Task: estimate the r²SCAN result for Y$_{3}$PtAg$_{2}$ (space group #164).
Answer: shear modulus 33.1 GPa, Young's modulus 88.0 GPa, Poisson ratio 0.33, density 8.25 g/cm³, hydrostatic bulk modulus 87.2 GPa and universal anisotropy index 0.03

Q: What does r²SCAN give for Co$_{2}$NiPd$_{6}$ (space group #69)?
A: The shear modulus is 67.5 GPa, the Young's modulus is 179 GPa, the Poisson ratio is 0.33, the density is 10.9 g/cm³, the hydrostatic bulk modulus is 174 GPa and the universal anisotropy index is 0.87.

Task: estimate the r²SCAN result for scheelite-type GdVO$_{4}$.
Answer: shear modulus 61.3 GPa, Young's modulus 162 GPa, Poisson ratio 0.32, density 6.18 g/cm³, hydrostatic bulk modulus 151 GPa and universal anisotropy index 0.39
In experiments on GdVO4 (I41/amd), the bulk modulus is 114.6 GPa (powder, ultrasonic measurements). In experiments on GdVO4 (zircon, I41/amd), the density is 5.48 g/cm³ (single crystal).

Q: What does r2SCAN+U+rVV10 give for C$_{2}$H$_{12}$Fe$_{2}$N$_{2}$O$_{10}$P$_{2}$ (space group #14)?
A: The shear modulus is 26.7 GPa, the Young's modulus is 69.7 GPa, the Poisson ratio is 0.30, the density is 2.62 g/cm³, the hydrostatic bulk modulus is 57.2 GPa and the universal anisotropy index is 0.87.

Task: estimate the r²SCAN result for FeCo$_{4}$Ge (space group #12).
Answer: shear modulus 88.7 GPa, Young's modulus 229 GPa, Poisson ratio 0.29, density 8.78 g/cm³, hydrostatic bulk modulus 182 GPa and universal anisotropy index 1.4

Task: estimate the r²SCAN result for PtO(PO4) (space group C2/c).
Answer: shear modulus 62.3 GPa, Young's modulus 155 GPa, Poisson ratio 0.24, density 6.34 g/cm³, hydrostatic bulk modulus 82.7 GPa and universal anisotropy index 2.8

Task: estimate the r²SCAN result for Hf$_{3}$RuCu$_{2}$ (space group #123).
Answer: shear modulus 64.0 GPa, Young's modulus 169 GPa, Poisson ratio 0.32, density 12.6 g/cm³, hydrostatic bulk modulus 158 GPa and universal anisotropy index 0.03

Task: estimate the r2SCAN+rVV10 result for AlPSe4 (space group C2/c).
Answer: shear modulus 7.4 GPa, Young's modulus 18.9 GPa, Poisson ratio 0.28, density 3.70 g/cm³, hydrostatic bulk modulus 11.9 GPa and universal anisotropy index 7.2

Q: What does r²SCAN give for YMnFeP2 (space group I-4m2)?
A: The shear modulus is 70.5 GPa, the Young's modulus is 168 GPa, the Poisson ratio is 0.19, the density is 5.85 g/cm³, the hydrostatic bulk modulus is 80.5 GPa and the universal anisotropy index is 1.5.

Task: estimate the r²SCAN result for BiPtGaO$_{6}$ (space group #163).
Answer: shear modulus 84.5 GPa, Young's modulus 214 GPa, Poisson ratio 0.26, density 9.14 g/cm³, hydrostatic bulk modulus 146 GPa and universal anisotropy index 0.52

Q: What does r²SCAN give for Zr$_{6}$FeAl$_{2}$H$_{10}$ (space group #190)?
A: The shear modulus is 65.5 GPa, the Young's modulus is 168 GPa, the Poisson ratio is 0.28, the density is 5.47 g/cm³, the hydrostatic bulk modulus is 128 GPa and the universal anisotropy index is 0.02.

Q: What does r²SCAN give for TiRh4Zn2Sn (space group P4/mmm)?
A: The shear modulus is 63.2 GPa, the Young's modulus is 172 GPa, the Poisson ratio is 0.36, the density is 10.2 g/cm³, the hydrostatic bulk modulus is 202 GPa and the universal anisotropy index is 3.1.